Relaxed structures from a DFT study of Se on O's site in Pb2ZrTiO6 (R3m)

They can include metastable forms and reference structures, such as a clean host or a free molecule. Learned potentials proposed many of the starting structures, and made any amorphous part.

A periodic cell (O77Pb26SeTi13Zr13, charge +6), relaxed in r2SCAN:
130
Lattice="11.4679 -3.3105 4.7477 8.6009 1.6552 -9.4954 2.867 8.2762 9.4954" pbc="T T T"
O 9.873 2.552 -7.622
Ti 8.604 1.658 -6.248
O 8.41 3.408 -5.367
O 7.215 0.767 -5.291
O 12.937 0.809 -5.269
O 10.075 0.973 -5.272
Pb 11.665 3.162 -4.856
Zr 11.451 -0.049 -3.862
Zr 17.214 0.051 -3.872
Zr 8.79 4.826 -3.844
O 18.63 -1.071 -2.901
O 15.688 -0.915 -2.895
O 11.66 1.732 -2.864
O 12.753 4.183 -2.862
O 12.971 -0.875 -2.825
O 5.8 1.791 -2.843
O 10.07 3.924 -2.759
Pb 14.129 1.493 -2.587
O 17.421 1.652 -2.64
Pb 8.711 1.6 -2.444
Pb 11.643 6.649 -2.442
Ti 17.026 3.286 -1.799
Ti 14.335 -1.675 -1.499
Ti 5.755 3.201 -1.516
Ti 11.532 3.337 -1.463
O 2.79 0.011 -0.562
O 14.308 -0.016 -0.562
O 7.274 2.585 -0.598
O 13.051 2.586 -0.585
O 12.906 7.412 -0.556
O 8.496 -0.004 -0.541
O 10.173 2.34 -0.529
O 4.424 2.394 -0.489
O 11.436 4.949 -0.524
O 16.09 2.389 -0.397
O 10.018 7.458 -0.448
O 17.234 4.832 -0.293
Pb 17.242 0.086 -0.135
Pb 8.583 5.057 -0.081
Pb 11.445 -0.05 -0.043
Pb 5.793 0.1 -0.028
Pb 14.346 4.966 -0.023
Zr 14.294 1.594 0.784
Zr 8.652 1.685 0.843
Zr 2.904 1.64 0.874
Se 18.463 3.994 0.864
Zr 11.48 6.629 0.919
O 18.459 0.988 1.709
O 18.636 5.489 1.746
O 12.755 0.855 1.848
O 11.582 -1.569 1.895
O 10.025 0.648 1.947
O 4.317 0.669 1.92
O 7.041 0.943 1.921
O 2.811 3.412 1.908
O 14.505 3.379 1.875
O 7.214 5.623 1.911
O 12.964 5.604 1.876
O 9.953 5.743 1.948
O 15.639 5.874 1.938
O 15.784 0.822 2.016
O 8.695 3.336 1.968
O 19.974 3.371 1.957
O 11.618 8.348 1.964
Pb 8.646 8.467 2.241
Pb 8.668 -1.621 2.289
Pb 14.218 -1.646 2.299
Pb 5.803 3.353 2.25
Pb 11.457 3.355 2.278
Pb 14.305 8.33 2.312
Pb 16.663 2.907 2.474
Ti 8.609 5.042 3.235
Ti 5.755 -0.006 3.266
Ti 11.466 -0.003 3.257
Ti 14.266 5.015 3.262
Ti 20.15 4.953 3.326
O 19.895 6.631 4.139
O 10.131 -0.975 4.217
O 12.974 -0.758 4.17
O 7.252 -0.686 4.227
O 5.636 1.649 4.22
O 11.405 1.615 4.224
O 17.189 1.641 4.206
Pb 8.464 1.852 4.23
O 7.187 3.992 4.165
O 12.884 4.08 4.177
O 15.739 4.09 4.193
O 4.27 4.167 4.214
O 14.221 6.609 4.227
O 9.981 4.101 4.252
O 18.673 4.137 4.284
O 8.552 6.555 4.287
Pb 11.49 -3.268 4.69
Pb 14.24 1.697 4.729
Pb 11.434 6.622 4.714
Pb 17.311 6.553 4.652
Pb 5.766 6.726 4.689
Zr 11.365 3.267 5.588
Zr 17.243 3.308 5.642
Zr 5.683 3.367 5.601
Zr 8.595 8.347 5.601
O 7.178 2.342 6.635
O 5.707 5.07 6.646
O 17.132 5.052 6.643
O 10.038 7.292 6.625
O 4.392 7.373 6.629
O 12.927 2.458 6.665
O 15.645 2.469 6.662
O 11.492 4.999 6.701
O 7.109 7.39 6.65
O 12.731 7.498 6.66
Pb 11.663 -0.057 6.904
O 10.047 2.406 6.942
Pb 8.634 5.26 6.925
Pb 14.548 4.96 6.982
Ti 14.371 1.619 7.974
Ti 11.44 6.65 8.012
Ti 5.711 6.657 7.989
Pb 11.882 3.543 8.731
O 12.772 0.889 8.917
O 14.247 3.323 8.922
O 15.799 5.733 8.941
O 7.16 5.821 8.944
O 10.011 5.767 8.922
O 18.636 5.765 8.928
O 12.871 5.799 8.981
Zr 8.474 5.116 10.328
Zr 14.301 4.943 10.419
O 12.819 4.111 11.491
O 8.769 6.722 11.452

A periodic cell (O77Pb26SeTi13Zr13, charge +5, atomic moments summing to 0.8 μB), relaxed in r2SCAN:
130
Lattice="11.4679 -3.3105 4.7477 8.6009 1.6552 -9.4954 2.867 8.2762 9.4954" pbc="T T T"
O 9.886 2.53 -7.626
Ti 8.595 1.675 -6.25
O 8.42 3.425 -5.375
O 7.19 0.83 -5.285
O 12.923 0.835 -5.26
O 10.054 0.983 -5.275
Pb 11.682 3.191 -4.855
Zr 11.46 -0.013 -3.866
Zr 17.217 0.079 -3.863
Zr 8.791 4.827 -3.84
O 7.051 4.208 -2.961
O 18.632 -1.049 -2.912
O 15.683 -0.908 -2.896
O 12.821 4.092 -2.872
O 12.942 -0.925 -2.845
O 11.615 1.72 -2.829
O 5.789 1.778 -2.843
O 10.13 3.959 -2.804
O 17.392 1.654 -2.609
Pb 14.142 1.593 -2.527
Pb 11.617 6.715 -2.455
Pb 8.693 1.614 -2.445
Ti 17.018 3.311 -1.806
Ti 14.353 -1.646 -1.486
Ti 5.763 3.254 -1.505
Ti 11.525 3.344 -1.461
O 2.809 0.012 -0.558
O 8.554 0.016 -0.563
O 14.285 0.015 -0.579
O 7.232 2.518 -0.58
O 13.007 2.567 -0.563
O 4.398 2.391 -0.51
O 10.135 2.409 -0.53
O 15.955 2.472 -0.455
O 11.482 4.971 -0.547
O 9.993 7.451 -0.466
O 12.884 7.458 -0.548
O 17.273 4.858 -0.374
Pb 17.241 0.035 -0.068
Pb 5.79 0.121 -0.051
Pb 8.566 5.08 -0.074
Pb 11.485 -0.023 -0.036
Pb 14.307 4.955 -0.008
Se 18.606 4.032 0.713
Zr 14.332 1.624 0.821
Zr 8.655 1.696 0.846
Zr 2.909 1.641 0.875
Zr 11.463 6.636 0.909
O 18.636 5.47 1.73
O 11.567 -1.55 1.899
O 4.354 0.672 1.904
O 10.041 0.681 1.949
O 7.097 0.813 1.899
O 12.765 0.848 1.851
O 2.794 3.404 1.9
O 14.342 3.381 1.922
O 20.025 3.367 1.92
O 7.216 5.64 1.898
O 9.938 5.72 1.927
O 12.956 5.67 1.869
O 15.643 5.805 1.941
O 15.803 0.777 1.969
O 8.61 3.327 1.997
O 11.579 8.35 1.97
Pb 5.794 3.457 2.218
Pb 8.594 -1.551 2.284
Pb 14.286 -1.612 2.313
Pb 11.56 3.322 2.255
Pb 14.259 8.318 2.311
Pb 8.648 8.467 2.255
Pb 16.727 3.026 2.469
Ti 8.615 5.052 3.242
Ti 5.746 0.003 3.26
Ti 11.464 -0.007 3.251
Ti 14.273 5.014 3.275
Ti 20.142 4.97 3.297
O 19.883 6.621 4.132
O 10.117 -0.941 4.226
O 12.963 -0.772 4.176
O 7.235 -0.719 4.236
O 5.695 1.647 4.198
O 11.443 1.635 4.205
Pb 8.442 1.892 4.207
O 4.237 4.112 4.223
O 7.144 4.069 4.166
O 12.802 4.162 4.169
O 14.176 6.65 4.196
O 17.174 1.598 4.258
O 9.915 4.082 4.286
O 15.645 4.136 4.309
O 18.642 4.121 4.257
O 8.556 6.597 4.252
Pb 11.492 -3.254 4.685
Pb 14.278 1.686 4.736
Pb 11.508 6.591 4.704
Pb 17.326 6.611 4.659
Pb 5.761 6.743 4.699
Zr 11.362 3.258 5.568
Zr 17.235 3.332 5.636
Zr 5.685 3.386 5.593
Zr 8.608 8.332 5.613
O 7.23 2.384 6.576
O 12.964 2.485 6.64
O 4.375 7.38 6.639
O 7.095 7.39 6.642
O 12.734 7.47 6.624
O 15.702 2.383 6.682
O 11.434 5.014 6.673
O 17.147 5.04 6.687
O 5.672 5.067 6.662
O 10.038 7.322 6.66
Pb 11.665 -0.031 6.907
O 10.082 2.364 6.933
Pb 14.598 5.054 6.967
Pb 8.695 5.249 6.952
Ti 14.378 1.635 7.981
Ti 5.714 6.66 7.995
Ti 11.454 6.677 8.011
Pb 11.953 3.593 8.665
O 12.765 0.897 8.897
O 14.315 3.307 8.943
O 10.034 5.795 8.95
O 18.647 5.816 8.946
O 7.155 5.814 8.951
O 12.906 5.832 8.95
O 15.807 5.768 8.963
Zr 8.47 5.094 10.332
Zr 14.309 4.976 10.424
O 12.831 4.1 11.483
O 8.745 6.655 11.496

A periodic cell (O35Pb12SeTi6Zr6, charge +4), relaxed in r2SCAN with forces of up to 0.22 eV/Å left:
60
Lattice="5.7339 -6.621 -4.7477 -2.867 8.2762 -4.7477 5.7339 6.621 4.7477" pbc="T T T"
O 4.22 2.436 -7.541
O 3.042 -0.092 -7.241
Ti 2.912 1.557 -6.3
Se 1.227 4.295 -6.088
O 5.527 -1.573 -5.333
O 2.655 3.42 -5.267
O 4.17 5.904 -5.298
O 7.089 5.901 -5.135
Pb 3.063 -1.754 -5.019
O 4.173 1.087 -5.023
Pb 5.85 3.216 -4.851
Zr 5.721 0.028 -3.894
Zr 8.549 5.063 -3.893
Zr 3.034 4.972 -3.795
O 7.274 8.67 -3.103
Pb 6.276 -3.062 -2.86
O 7.199 -0.929 -2.894
O 4.232 -0.92 -2.762
O 4.392 4.027 -2.838
O 7.143 4.017 -2.782
O 2.756 6.745 -2.818
O 4.339 8.988 -2.799
O 1.48 -0.646 -2.736
O 5.682 1.695 -2.707
O 1.381 4.207 -2.725
O 1.618 9.247 -2.748
Pb 3.125 1.719 -2.573
Pb -0.032 6.408 -2.634
Pb 5.807 6.842 -2.544
Pb 8.59 1.68 -2.437
Ti 2.669 -1.437 -1.653
Ti 0.103 3.347 -1.566
Ti 2.757 8.205 -1.596
Ti 8.684 -1.593 -1.497
Ti 5.82 3.332 -1.451
O 8.47 0.069 -0.594
O 7.032 7.596 -0.582
O 3.003 -0.015 -0.458
O 4.243 2.611 -0.492
O 9.957 2.588 -0.513
O 5.669 4.973 -0.474
O 1.358 7.615 -0.504
O 3.006 10.025 -0.544
O 7.099 2.461 -0.408
O 1.316 2.564 -0.367
O 4.235 7.58 -0.425
O 4.315 12.617 -0.402
Pb 5.966 0.05 -0.225
Pb 0.082 0.145 -0.205
Pb 3.088 4.864 -0.132
Pb 5.168 9.608 0.049
Zr 5.744 6.605 0.807
Zr 2.945 1.578 0.872
Zr 8.694 1.665 0.91
O 4.402 10.735 1.844
O 5.646 8.427 1.925
O 2.818 3.396 1.96
O 8.337 3.488 1.976
O 4.216 5.761 1.952
Pb 5.812 3.18 2.203

A periodic cell (O35Pb12SeTi6Zr6, charge +6), relaxed in r2SCAN with forces of up to 0.30 eV/Å left:
60
Lattice="5.7339 -6.621 -4.7477 -2.867 8.2762 -4.7477 5.7339 6.621 4.7477" pbc="T T T"
O 4.128 2.545 -7.574
O 1.37 2.729 -7.294
Se 1.303 4.131 -6.274
Ti 2.987 1.563 -6.238
O 7.118 5.722 -5.313
O 4.062 5.85 -5.344
O 5.675 -1.683 -5.201
O 4.258 0.798 -5.2
O 2.697 3.263 -5.228
O -1.239 5.757 -5.172
Pb 5.977 3.31 -4.91
Zr 8.582 5.114 -3.903
Zr 5.709 0.053 -3.834
Zr 3.011 4.907 -3.79
Pb 6.267 -2.997 -2.858
O 1.238 4.255 -2.927
O 2.719 6.741 -2.885
O 8.441 6.88 -2.898
O 4.138 9.128 -2.862
O 7.228 -0.89 -2.835
O 5.893 1.766 -2.775
O 4.324 3.973 -2.764
O 7.056 4.259 -2.806
O 4.304 -0.969 -2.608
Pb 8.461 1.734 -2.65
O 1.462 9.213 -2.587
Pb 2.869 1.799 -2.456
Pb 0.183 6.454 -2.482
Pb 5.903 6.564 -2.476
Pb 2.917 11.349 -2.524
Ti 8.757 -1.607 -1.58
Ti 2.67 -1.46 -1.647
Ti 2.849 8.212 -1.582
Ti 5.718 3.327 -1.468
Ti -0.014 3.307 -1.436
O 1.453 2.493 -0.552
O 7.21 7.329 -0.571
O 8.5 -0.057 -0.491
O 2.809 -0.019 -0.468
O 4.348 2.481 -0.474
O 7.244 2.673 -0.515
O 5.603 4.992 -0.533
O 1.451 7.444 -0.486
O 4.296 7.55 -0.489
O 10.123 2.419 -0.434
O 2.923 9.928 -0.417
Pb 5.898 -0.178 -0.276
Pb 8.69 4.951 -0.254
Pb 0.15 0.22 -0.131
Pb 3.006 4.999 -0.136
Pb 5.212 9.776 0.201
Zr 8.466 1.61 0.675
Zr 5.738 6.642 0.8
Zr 2.954 1.588 0.9
O 2.798 3.431 1.883
O 7.204 5.716 1.907
O 4.199 5.789 1.929
O 5.753 8.403 1.908
O 4.234 10.698 2.04
O 8.65 3.276 2.057

A periodic cell (O77Pb26SeTi13Zr13, charge +6), relaxed in r2SCAN:
130
Lattice="11.4679 -3.3105 4.7477 8.6009 1.6552 -9.4954 2.867 8.2762 9.4954" pbc="T T T"
O 9.896 2.476 -7.662
Ti 8.739 1.539 -6.287
O 7.246 0.726 -5.341
O 10.067 0.81 -5.312
O 12.921 0.86 -5.299
O 8.499 3.262 -5.29
Pb 11.709 3.2 -4.892
Zr 17.087 -0.056 -4.167
Zr 11.539 -0.008 -3.863
Zr 8.771 4.891 -3.829
O 15.693 -0.878 -2.949
O 5.794 1.781 -2.87
O 11.515 1.782 -2.895
O 12.771 4.163 -2.898
O 13.023 -0.822 -2.775
O 17.249 1.575 -2.712
O 10.071 4.084 -2.7
O 18.609 -0.58 -2.61
Pb 14.36 1.494 -2.5
Pb 8.773 1.613 -2.469
Pb 11.634 6.614 -2.45
Ti 17.013 3.535 -1.66
Ti 14.34 -1.709 -1.601
Se 18.454 0.784 -1.547
Ti 5.785 3.304 -1.459
Ti 11.561 3.325 -1.499
O 2.783 0.037 -0.595
O 8.551 0.042 -0.575
O 14.492 0.015 -0.557
O 13.034 2.487 -0.641
O 7.277 2.621 -0.605
O 10.008 7.334 -0.627
O 12.902 7.486 -0.562
O 10.166 2.41 -0.527
O 4.405 2.465 -0.509
O 11.556 4.947 -0.5
O 17.225 4.963 -0.519
O 16.045 2.434 -0.447
Pb 5.821 -0.036 -0.08
Pb 8.698 4.936 -0.06
Pb 11.496 0.039 -0.048
Pb 14.312 5.118 -0.002
Pb 16.698 -0.199 0.173
Zr 8.654 1.654 0.846
Zr 2.937 1.632 0.859
Zr 14.304 1.783 0.86
Zr 11.463 6.657 0.871
O 18.421 0.989 1.681
O 12.787 0.87 1.847
O 19.923 3.425 1.759
O 11.308 8.501 1.783
O 11.561 -1.575 1.915
O 4.345 0.734 1.909
O 10.068 0.692 1.914
O 15.728 0.694 1.928
O 7.02 0.928 1.861
O 2.844 3.398 1.919
O 8.64 3.372 1.932
O 14.314 3.473 1.911
O 7.277 5.699 1.86
O 9.98 5.751 1.938
O 12.972 5.827 1.914
O 15.672 5.868 1.941
O 18.777 5.873 1.95
Pb 8.737 -1.858 2.067
Pb 5.88 3.242 2.224
Pb 17.366 3.172 2.171
Pb 14.569 8.196 2.245
Pb 14.252 -1.568 2.316
Pb 11.529 3.42 2.287
Pb 8.665 8.262 2.289
Ti 5.758 0.019 3.192
Ti 11.449 0.015 3.224
Ti 20.095 4.889 3.199
Ti 8.591 4.992 3.234
Ti 14.362 4.985 3.279
O 17.171 1.69 4.147
O 10.116 -0.862 4.231
O 7.208 -0.714 4.157
O 12.953 -0.716 4.2
O 5.599 1.686 4.161
O 11.347 1.653 4.221
O 7.151 4.099 4.155
O 12.862 4.159 4.191
O 18.621 4.171 4.167
O 8.515 6.626 4.184
O 14.344 6.63 4.244
O 20.165 6.555 4.203
O 9.949 4.084 4.269
O 4.244 4.215 4.255
O 15.717 4.176 4.283
Pb 8.801 1.773 4.419
Pb 14.465 1.793 4.579
Pb 17.222 6.426 4.58
Pb 5.827 6.638 4.697
Pb 11.586 6.676 4.69
Zr 5.714 3.35 5.574
Zr 17.246 3.271 5.61
Zr 11.423 3.397 5.636
Zr 8.689 8.271 5.593
O 12.982 2.388 6.511
Pb 11.991 0.297 6.554
O 7.191 2.372 6.626
O 15.667 2.468 6.638
O 17.25 5.054 6.637
O 10.099 7.317 6.634
O 4.414 7.365 6.608
O 7.148 7.37 6.631
O 12.798 7.496 6.637
O 5.751 5.054 6.653
O 11.558 5.064 6.709
O 10.015 2.293 6.755
Pb 14.361 4.934 7.015
Pb 8.63 5.223 7.033
Ti 14.406 1.672 7.987
Ti 5.779 6.643 7.972
Ti 11.516 6.639 8.008
O 12.745 0.913 8.858
O 14.225 3.352 8.874
O 15.837 5.756 8.911
O 7.175 5.841 8.957
O 10.041 5.868 8.963
O 12.92 5.893 9.008
O 18.726 5.93 8.962
Pb 3.072 8.28 9.289
Pb 11.655 3.296 9.366
Zr 14.416 4.967 10.344
Zr 8.671 4.944 10.377
O 12.844 4.113 11.343
O 8.607 6.757 11.368

A periodic cell (O35Pb12SeTi6Zr6, charge +6), relaxed in HSE06 with forces of up to 0.22 eV/Å left:
60
Lattice="5.7339 -6.621 -4.7477 -2.867 8.2762 -4.7477 5.7339 6.621 4.7477" pbc="T T T"
O 4.13 2.516 -7.589
Ti 2.886 1.753 -6.271
O 5.661 -1.677 -5.356
O 4.273 0.84 -5.268
O 2.711 3.352 -5.333
O 4.196 5.817 -5.333
O 7.174 5.932 -5.236
Pb 5.963 3.01 -4.936
Pb 0.071 3.394 -4.844
Zr 8.552 4.909 -4.059
Zr 5.693 -0.104 -3.884
Se 1.296 7.291 -3.913
Zr 3.09 4.802 -3.842
O 1.3 4.266 -3.059
O 1.398 8.749 -3
O 7.223 -1.039 -2.913
O 7.194 8.817 -2.923
O 4.36 3.88 -2.751
O 7.14 4.006 -2.83
O 8.778 6.569 -2.771
O 2.726 6.66 -2.823
O 4.263 8.958 -2.848
O 5.778 1.567 -2.715
O 3.11 -3.322 -2.582
Pb 5.834 -3.226 -2.575
O 4.293 -0.933 -2.6
Pb 5.801 6.888 -2.602
Pb 3.153 1.661 -2.46
Pb 8.684 1.755 -2.501
Pb -0.524 6.165 -2.355
Ti 2.652 -1.684 -1.798
Ti 8.577 -1.688 -1.494
Ti -0.021 3.167 -1.532
Ti 5.781 3.38 -1.502
Ti 2.951 8.253 -1.49
O 2.689 9.907 -0.669
O 8.49 -0.004 -0.62
Pb 6.166 0.341 -0.623
O 1.477 2.535 -0.597
O 7.19 7.349 -0.604
O 4.256 7.389 -0.552
O 4.404 2.395 -0.464
O 10.138 2.374 -0.519
O 7.221 2.456 -0.499
O 5.827 4.885 -0.489
Pb 8.323 5.142 -0.49
O 1.458 7.466 -0.473
O 4.499 12.356 -0.447
O 2.919 -0.141 -0.34
Pb 2.811 5.187 -0.157
Zr 2.739 1.763 0.788
Zr 5.69 6.693 0.826
Zr 8.615 1.724 0.949
O 4.241 5.674 1.842
O 7.199 5.669 1.865
O 5.723 8.392 1.885
O 4.335 10.709 1.92
O 3.009 3.269 2.042
Pb 5.45 3.465 1.998
Pb 5.669 6.601 4.668

A periodic cell (O35Pb12SeTi6Zr6, charge +5, net moment 1 μB), relaxed in HSE06 with forces of up to 0.13 eV/Å left:
60
Lattice="5.7339 -6.621 -4.7477 -2.867 8.2762 -4.7477 5.7339 6.621 4.7477" pbc="T T T"
O 4.13 2.458 -7.582
Ti 2.864 1.751 -6.259
O 5.69 -1.743 -5.277
O 2.667 3.384 -5.348
O 4.198 5.817 -5.328
O 7.176 5.873 -5.276
O 4.177 0.851 -5.185
Pb 5.978 3.039 -4.875
Pb 0.069 3.358 -4.813
Se 1.431 7.321 -4.061
Zr 8.577 4.944 -4.031
Zr 5.685 -0.101 -3.91
Zr 3.077 4.788 -3.83
O 1.311 4.176 -2.988
O 1.407 8.727 -3.032
O 7.222 -1.002 -2.88
O 7.132 3.984 -2.87
O 7.181 8.859 -2.909
O 5.735 1.603 -2.76
O 4.365 3.907 -2.752
O 2.773 6.643 -2.843
O 4.264 8.977 -2.835
O 8.612 6.553 -2.734
O 3.119 -3.326 -2.553
Pb 5.814 -3.213 -2.592
O 4.317 -0.956 -2.601
Pb 5.823 6.883 -2.609
Pb 3.155 1.645 -2.463
Pb 8.752 1.845 -2.52
Pb -0.469 6.275 -2.358
Ti 2.646 -1.675 -1.785
Ti 8.593 -1.699 -1.496
Ti 0.006 3.215 -1.515
Ti 5.776 3.375 -1.488
Ti 2.943 8.252 -1.505
Pb 6.262 0.331 -0.728
O 2.684 9.888 -0.665
O 8.591 -0.043 -0.576
O 1.471 2.479 -0.591
O 7.136 7.406 -0.578
O 4.413 2.431 -0.464
O 10.149 2.363 -0.502
O 7.257 2.506 -0.509
O 5.844 4.915 -0.527
Pb 8.345 5.171 -0.527
O 1.427 7.446 -0.492
O 4.218 7.374 -0.537
O 2.958 -0.114 -0.415
O 4.478 12.373 -0.44
Pb 11.324 0.039 -0.099
Pb 2.801 5.176 -0.142
Zr 2.728 1.722 0.798
Zr 5.681 6.684 0.823
Zr 8.608 1.745 0.956
O 4.245 5.628 1.835
O 7.201 5.668 1.857
O 5.686 8.353 1.905
O 4.295 10.649 1.939
O 2.988 3.248 2.028
Pb 5.433 3.435 2.018

A periodic cell (O35Pb12SeTi6Zr6, charge +4), relaxed in HSE06 with forces of up to 0.20 eV/Å left:
60
Lattice="5.7339 -6.621 -4.7477 -2.867 8.2762 -4.7477 5.7339 6.621 4.7477" pbc="T T T"
O 4.16 2.498 -7.615
Ti 2.805 1.68 -6.28
O 7.101 5.606 -5.378
O 5.784 -1.688 -5.32
O 4.294 0.768 -5.342
O 2.755 3.263 -5.311
O 4.29 5.613 -5.329
Pb 5.929 3.211 -5.124
Se 1.535 7.179 -4.158
Zr 8.555 5.014 -3.998
Zr 5.712 -0.068 -3.912
Zr 3.047 4.703 -3.866
O 4.097 -0.835 -2.875
O 1.353 4.079 -2.919
O 2.748 6.643 -2.95
O 7.185 8.862 -2.859
O 4.25 8.993 -2.863
O 7.112 -0.981 -2.758
O 7.149 3.989 -2.79
O 8.725 6.643 -2.818
O 4.372 3.955 -2.698
O 3.026 -3.283 -2.613
Pb 6.032 -3.33 -2.615
O 5.736 1.526 -2.615
Pb 8.758 1.936 -2.56
Pb 5.637 6.957 -2.649
Pb 3.083 1.557 -2.45
Pb -0.411 6.293 -2.393
O 1.46 9.434 -2.391
Ti 2.579 -1.62 -1.803
Ti 5.805 3.427 -1.556
Ti 8.584 -1.691 -1.532
Ti 0.1 3.21 -1.524
Ti 2.849 8.357 -1.416
O 2.722 -0.035 -0.654
Pb 6.222 0.41 -0.674
O 4.286 7.33 -0.654
O 1.446 2.44 -0.564
O 7.214 7.322 -0.557
O 8.462 -0.138 -0.506
O 7.208 2.386 -0.488
O 10.131 2.377 -0.511
O 5.784 4.847 -0.462
O 1.472 7.487 -0.462
O 4.379 12.37 -0.499
O 4.421 2.344 -0.413
Pb 8.445 5.211 -0.323
O 3.03 9.778 -0.292
Pb 0.05 0.14 -0.096
Pb 2.804 4.95 -0.109
Pb 5.676 10.036 -0.072
Zr 5.597 6.658 0.787
Zr 2.963 1.545 0.853
Zr 8.67 1.776 0.951
O 2.747 3.373 1.78
O 7.105 5.638 1.821
O 4.158 5.665 1.868
O 5.625 8.375 1.854
Pb 5.513 3.316 1.998
O 4.358 10.782 1.954

A periodic cell (O35Pb12SeTi6Zr6, charge +3, net moment 1 μB), relaxed in HSE06 with forces of up to 0.26 eV/Å left:
60
Lattice="5.7339 -6.621 -4.7477 -2.867 8.2762 -4.7477 5.7339 6.621 4.7477" pbc="T T T"
O 4.178 2.459 -7.596
Ti 2.818 1.699 -6.263
O 7.121 5.569 -5.397
O 4.219 0.806 -5.256
O 2.724 3.304 -5.314
O 4.293 5.648 -5.323
O 5.783 -1.744 -5.245
Pb 5.951 3.19 -5.069
Se 1.444 7.146 -4.215
Zr 8.579 5.02 -3.997
Zr 5.715 -0.058 -3.891
Zr 3.036 4.749 -3.855
O 2.704 6.656 -2.972
O 1.331 4.085 -2.902
O 7.201 8.896 -2.857
O 7.163 -0.957 -2.771
O 4.132 -0.828 -2.819
O 7.134 4.001 -2.82
O 8.64 6.626 -2.786
O 4.281 9.006 -2.834
O 5.716 1.609 -2.718
O 4.361 3.995 -2.703
O 3.062 -3.284 -2.597
Pb 6.053 -3.319 -2.608
Pb 8.77 1.966 -2.567
Pb 5.676 6.96 -2.636
Pb 3.104 1.564 -2.478
O 1.484 9.417 -2.427
Pb -0.405 6.307 -2.331
Ti 2.586 -1.62 -1.822
Ti 5.807 3.412 -1.565
Ti 8.616 -1.678 -1.512
Ti 0.108 3.214 -1.498
Ti 2.839 8.339 -1.443
O 2.676 -0.031 -0.688
Pb 6.251 0.389 -0.68
O 1.455 2.426 -0.56
O 4.251 7.308 -0.643
O 7.166 7.356 -0.567
O 8.615 -0.169 -0.479
O 10.155 2.353 -0.497
O 7.26 2.477 -0.495
O 5.794 4.868 -0.501
O 1.425 7.477 -0.5
O 4.368 12.364 -0.508
O 4.418 2.349 -0.441
Pb 8.393 5.21 -0.381
O 2.998 9.756 -0.298
Pb 0 0.148 -0.099
Pb 2.804 4.919 -0.094
Pb 5.695 10.024 -0.054
Zr 2.967 1.51 0.842
Zr 5.591 6.653 0.781
Zr 8.667 1.788 0.949
O 2.754 3.344 1.766
O 7.125 5.623 1.774
O 4.191 5.62 1.864
O 5.63 8.35 1.859
Pb 5.501 3.3 2.013
O 4.317 10.718 1.971

A periodic cell (O35Pb12SeTi6Zr6, charge +2), relaxed in HSE06 with forces of up to 0.13 eV/Å left:
60
Lattice="5.7339 -6.621 -4.7477 -2.867 8.2762 -4.7477 5.7339 6.621 4.7477" pbc="T T T"
O 4.137 2.47 -7.642
Ti 2.888 1.708 -6.2
O 5.65 -1.634 -5.361
O 4.416 0.989 -5.304
O 2.818 3.314 -5.268
O 7.229 5.917 -5.324
O 4.571 5.512 -5.178
Se 1.812 6.628 -5.179
Pb 5.792 3.347 -5.03
Zr 5.664 -0.061 -3.88
Zr 8.593 4.952 -3.923
Zr 3.074 4.864 -3.643
O 3.903 -0.655 -3.105
O 4.099 9.078 -3.11
O 7.066 -1.249 -2.888
O 7.093 3.977 -2.882
O 1.381 4.158 -2.863
O 0.153 1.715 -2.814
O 4.432 3.681 -2.793
O 8.707 6.631 -2.787
O 7.109 8.934 -2.779
O 1.36 8.819 -2.744
O 2.995 -3.222 -2.646
Pb 2.705 1.606 -2.62
Pb 5.896 -3.369 -2.49
Pb 8.542 1.714 -2.518
Pb -0.135 6.546 -2.532
O 3.156 6.501 -2.483
Pb 5.681 6.903 -2.524
O 6.035 1.344 -2.44
Ti 2.498 -1.541 -1.736
Ti 8.577 -1.72 -1.505
Ti 0.019 3.296 -1.481
Ti 5.814 3.427 -1.524
Ti 2.751 8.204 -1.524
O 8.248 -0.026 -0.651
O 2.413 0.144 -0.742
O 2.782 9.957 -0.651
O 5.638 4.973 -0.621
O 4.485 7.759 -0.589
O 10.141 2.403 -0.494
O 7.278 2.591 -0.484
O 1.484 2.697 -0.485
O 4.362 12.44 -0.491
O 7.337 7.353 -0.443
Pb 6.068 0.54 -0.334
O 4.592 2.208 -0.337
Pb 8.513 5.208 -0.291
O 1.592 7.391 -0.346
Pb 2.679 4.929 -0.07
Pb 5.709 9.951 -0.041
Zr 2.874 1.545 0.809
Zr 5.55 6.672 0.812
Zr 8.704 1.846 0.923
O 6.989 5.552 1.775
O 4.056 5.842 1.846
O 4.359 10.627 1.842
O 3.015 3.246 1.959
Pb 5.54 3.23 2.199
Pb 5.713 6.608 4.709
